First-principles data

cubic ReO3 (space group Pm-3m), at 12 GPa; GGA-PBEsol; lattice constant a: 3.694 Å; density: 7.716 g/cm³; mean distance to the nearest neighbour: 1.847 Å; shortest distance from Re to its first shell of neighbours: 1.847 Å; longest distance from Re to its first shell of neighbours: 1.847 Å; change in volume: -4.113 %; vs measured: ReO3 (D0_9, Pm-3m) at ambient pressure: density = 7.38 g/cm³; ReO3 (Pm-3m) at ambient pressure: a = 3.747 Å (X-ray powder diffraction)
rhombohedral In$_2$Ga$_2$S$_3$Se (space group R3m); r2SCAN+D3(BJ); lattice constant a: 3.773 Å; lattice constant c: 48.16 Å; density: 4.565 g/cm³; mean distance to the nearest neighbour: 2.457 Å
Fe2ErSi2 (space group No. 139); GGA-PBEsol; lattice constant a: 3.881 Å; lattice constant c: 9.563 Å; density: 7.726 g/cm³; mean distance to the nearest neighbour: 2.400 Å; shortest distance from Fe to its first shell of neighbours: 2.244 Å; longest distance from Fe to its first shell of neighbours: 2.244 Å; vs measured: a = 3.882, c = 9.876 Å (293 K, powder diffraction)
monoclinic MoP$_4$ (space group C2/c); GGA-PBEsol; lattice constant a: 5.293 Å; lattice constant b: 11.12 Å; lattice constant c: 5.777 Å; density: 4.587 g/cm³; mean distance to the nearest neighbour: 2.239 Å; β of the conventional cell: 110.5 °; vs measured: a = 5.313, b = 11.159, c = 5.834 Å (single crystal, 293 K, single-crystal XRD, on the paper's own axes)
TiMoS4 (space group R3m); r2SCAN+D3(BJ); lattice constant a: 3.244 Å; lattice constant c: 36.21 Å; density: 4.106 g/cm³; mean distance to the nearest neighbour: 2.412 Å; shortest distance from Mo to its first shell of neighbours: 2.416 Å; longest distance from Mo to its first shell of neighbours: 2.417 Å
NiAu3 (space group I4/mmm); r²SCAN; lattice constant a: 4.008 Å; lattice constant c: 7.867 Å; density: 17.07 g/cm³; mean distance to the nearest neighbour: 2.808 Å
wurtzite ZnO; r²SCAN; lattice constant a: 3.239 Å; lattice constant c: 5.231 Å; density: 5.688 g/cm³; mean distance to the nearest neighbour: 1.975 Å; shortest distance from Zn to its first shell of neighbours: 1.975 Å; longest distance from Zn to its first shell of neighbours: 1.980 Å; vs measured: a = 3.249, c = 5.205 Å (hexagonal), density = 5.6 g/cm³ (zincite)
monoclinic Ti$_2$TaMoNb$_2$C$_6$ (space group C2), biaxially strained by -1% in the (001) plane; r²SCAN; lattice constant a: 5.341 Å; lattice constant b: 9.259 Å; lattice constant c: 5.420 Å; density: 8.269 g/cm³; mean distance to the nearest neighbour: 2.174 Å; shortest distance from Ti to its first shell of neighbours: 2.162 Å
eta-AuSn4 (space group Ccce); r²SCAN; lattice constant a: 6.490 Å; lattice constant b: 12.03 Å; lattice constant c: 6.534 Å; density: 8.748 g/cm³; mean distance to the nearest neighbour: 2.891 Å; shortest distance from Sn to its first shell of neighbours: 2.891 Å; vs measured: a = 6.516 Å (298 K, Bond X-ray diffractometry, on the paper's own axes); AuSn4 (η, PtSn4 type, Aea2): density = 9.2 g/cm³
orthorhombic NaYSeTe (space group I2$_1$2$_1$2$_1$), biaxially strained by +1.6% in the (001) plane; r²SCAN; lattice constant a: 7.623 Å; lattice constant b: 7.680 Å; lattice constant c: 9.242 Å; density: 3.909 g/cm³; mean distance to the nearest neighbour: 2.846 Å; shortest distance from Te to its first shell of neighbours: 2.982 Å
orthorhombic K$_2$CaCdBiSb (space group I2$_1$2$_1$2$_1$); GGA-PBEsol; lattice constant a: 7.009 Å; lattice constant b: 7.013 Å; lattice constant c: 16.81 Å; density: 4.512 g/cm³; mean distance to the nearest neighbour: 3.245 Å
trigonal AlB$_2$N$_3$ (space group P3m1), at 1.5 GPa; r²SCAN; lattice constant a: 2.747 Å; lattice constant c: 6.753 Å; density: 3.409 g/cm³; mean distance to the nearest neighbour: 1.590 Å; shortest distance from B to its first shell of neighbours: 1.520 Å; longest distance from B to its first shell of neighbours: 1.673 Å
orthorhombic CrRh (space group Pmma), at 2 GPa; r²SCAN; lattice constant a: 4.145 Å; lattice constant b: 2.633 Å; lattice constant c: 4.570 Å; density: 10.31 g/cm³; mean distance to the nearest neighbour: 2.546 Å; shortest distance from Cr to its first shell of neighbours: 2.540 Å
tetragonal LiO (space group P4$_2$/mnm); HSE; lattice constant a: 4.772 Å; lattice constant c: 3.411 Å; density: 1.962 g/cm³; mean distance to the nearest neighbour: 1.699 Å; vs measured: LiO (P63/mmc): density = 2.3 g/cm³
tetragonal RbKMgH$_4$ (space group I4mm), at 5 GPa; r²SCAN; lattice constant a: 3.882 Å; lattice constant c: 13.11 Å; density: 2.571 g/cm³; mean distance to the nearest neighbour: 2.146 Å; shortest distance from Rb to its first shell of neighbours: 2.642 Å; longest distance from Rb to its first shell of neighbours: 2.793 Å
tetragonal CrSi$_2$ (space group I4/mmm); r²SCAN; lattice constant a: 3.054 Å; lattice constant c: 7.471 Å; density: 5.157 g/cm³; mean distance to the nearest neighbour: 2.446 Å; vs measured: CrSi2 (P6222): density = 4.94 g/cm³